{"formula": "Pr4Co3O10", "sg": "I4/mmm", "xc": "r2SCAN+U", "remark": "4f moments left out", "largest atomic moment [μB]": 2.20, "magnetisation [T]": 0.29, "size of the spin polarisation at Fermi level [%]": 100, "lead of parallel spins over the best other order [meV per magnetic atom]": 5}
{"formula": "ZrFe3Sr4O12", "sg": "Im-3", "xc": "DFT-PBE", "largest atomic moment [μB]": 2.87, "magnetisation [T]": 0.56, "size of the spin polarisation at Fermi level [%]": 11, "lead of parallel spins over the best other order [meV per magnetic atom]": 30}
{"formula": "CoNiSr2O5", "sg": "Ima2", "xc": "r2SCAN+U", "remark": "the magnetic order is undecided", "largest atomic moment [μB]": 2.77, "magnetisation [T]": 0.10, "size of the spin polarisation at Fermi level [%]": 100, "lead of parallel spins over the best other order [meV per magnetic atom]": -35}
{"formula": "Fe2TlKO4", "sg": "R-3", "xc": "r2SCAN+U", "largest atomic moment [μB]": 3.66, "magnetisation [T]": 0.00, "lead of parallel spins over the best other order [meV per magnetic atom]": -325}
{"formula": "TiMnCo2C", "sg": "P4/mmm", "xc": "DFT-r2SCAN", "largest atomic moment [μB]": 3.34, "magnetisation [T]": 1.29, "size of the spin polarisation at Fermi level [%]": 18, "lead of parallel spins over the best other order [meV per magnetic atom]": 72}
{"formula": "Fe8As", "sg": "R-3", "xc": "DFT-r2SCAN", "largest atomic moment [μB]": 2.77, "magnetisation [T]": 2.27, "size of the spin polarisation at Fermi level [%]": 31, "lead of parallel spins over the best other order [meV per magnetic atom]": 249}
{"formula": "FeRe4Hf9", "sg": "P63/mmc", "xc": "DFT-r2SCAN", "remark": "the magnetic order is undecided", "largest atomic moment [μB]": 0.31, "magnetisation [T]": 0.00, "size of the spin polarisation at Fermi level [%]": 0.0, "lead of parallel spins over the best other order [meV per magnetic atom]": 0.0}
{"formula": "Mo2Rb3Cl9", "sg": "R3m", "xc": "r2SCAN+U+rVV10", "largest atomic moment [μB]": 2.04, "magnetisation [T]": 0.00, "lead of parallel spins over the best other order [meV per magnetic atom]": -54}
{"formula": "Fe2NaO4", "sg": "P2/m", "xc": "DFT-r2SCAN", "remark": "the magnetic order is undecided", "largest atomic moment [μB]": 3.87, "magnetisation [T]": 0.43, "lead of parallel spins over the best other order [meV per magnetic atom]": -57}
{"formula": "In2EuP2", "sg": "P63/mmc", "xc": "r2SCAN+rVV10", "remark": "the magnetic order is undecided", "largest atomic moment [μB]": 6.81, "magnetisation [T]": 0.65, "size of the spin polarisation at Fermi level [%]": 100, "lead of parallel spins over the best other order [meV per magnetic atom]": 1, "lab value": "saturation moment per atom 1.408 μB (hexagonal layered Zintl phase, single crystal, magnetization)"}
{"formula": "GdBi2", "sg": "C2/m", "xc": "DFT-r2SCAN", "largest atomic moment [μB]": 7.15, "magnetisation [T]": 0.00, "size of the spin polarisation at Fermi level [%]": 0.0, "lead of parallel spins over the best other order [meV per magnetic atom]": -17}
{"formula": "CoMgSi", "sg": "Cmcm", "xc": "DFT-r2SCAN", "largest atomic moment [μB]": 0.79, "magnetisation [T]": 0.00, "size of the spin polarisation at Fermi level [%]": 0.0, "lead of parallel spins over the best other order [meV per magnetic atom]": -16}
{"formula": "Al2MnC2", "sg": "P2/c", "xc": "DFT-r2SCAN", "largest atomic moment [μB]": 4.16, "magnetisation [T]": 0.00, "lead of parallel spins over the best other order [meV per magnetic atom]": -90.9}
{"formula": "Fe2As", "sg": "Pbcm", "xc": "DFT-r2SCAN", "largest atomic moment [μB]": 2.81, "magnetisation [T]": 0.00, "size of the spin polarisation at Fermi level [%]": 0.0, "lead of parallel spins over the best other order [meV per magnetic atom]": -44, "lab value": "Fe2As (Cu2Sb type, P4/nmm): ordered moment 1.28 μB (for Fe, site M(I))"}
{"formula": "LiAlVO4", "sg": "Imma", "xc": "DFT-r2SCAN", "largest atomic moment [μB]": 0.76, "magnetisation [T]": 0.00, "lead of parallel spins over the best other order [meV per magnetic atom]": -28}
{"formula": "Fe23Zr4Hf9", "sg": "Amm2", "xc": "DFT-r2SCAN", "largest atomic moment [μB]": 2.61, "magnetisation [T]": 0.90, "size of the spin polarisation at Fermi level [%]": 4, "lead of parallel spins over the best other order [meV per magnetic atom]": 52}
{"formula": "SnMnNa2Se4", "sg": "I-4", "xc": "DFT-r2SCAN", "largest atomic moment [μB]": 4.27, "magnetisation [T]": 0.00, "lead of parallel spins over the best other order [meV per magnetic atom]": -8}
{"formula": "Mn7Cl12", "sg": "P1", "xc": "DFT-r2SCAN", "largest atomic moment [μB]": 4.38, "magnetisation [T]": 0.12}
{"formula": "IrNiCo2Fe4", "sg": "P4/mmm", "xc": "DFT-r2SCAN", "largest atomic moment [μB]": 3.17, "magnetisation [T]": 2.15, "size of the spin polarisation at Fermi level [%]": 70, "lead of parallel spins over the best other order [meV per magnetic atom]": 180.5}
{"formula": "Co7Pt", "sg": "P4/mmm", "xc": "DFT-r2SCAN", "largest atomic moment [μB]": 2.09, "magnetisation [T]": 1.74, "size of the spin polarisation at Fermi level [%]": 60, "lead of parallel spins over the best other order [meV per magnetic atom]": 71.1}
{"formula": "Na3Co2O5", "sg": "P-1", "xc": "r2SCAN+U", "largest atomic moment [μB]": 0.77, "lead of parallel spins over the best other order [meV per magnetic atom]": -1}
{"formula": "Eu2HCl4", "sg": "R-3m", "xc": "DFT-r2SCAN", "largest atomic moment [μB]": 6.91, "magnetisation [T]": 0.96, "lead of parallel spins over the best other order [meV per magnetic atom]": 1}
{"formula": "AlGaCoO4", "sg": "Imma", "xc": "r2SCAN+U", "largest atomic moment [μB]": 2.50, "magnetisation [T]": 0.00, "lead of parallel spins over the best other order [meV per magnetic atom]": -10}
{"formula": "K2MnAuF8", "sg": "C2/m", "xc": "HSE06+D3", "largest atomic moment [μB]": 3.23, "magnetisation [T]": 0.00, "lead of parallel spins over the best other order [meV per magnetic atom]": 0.0}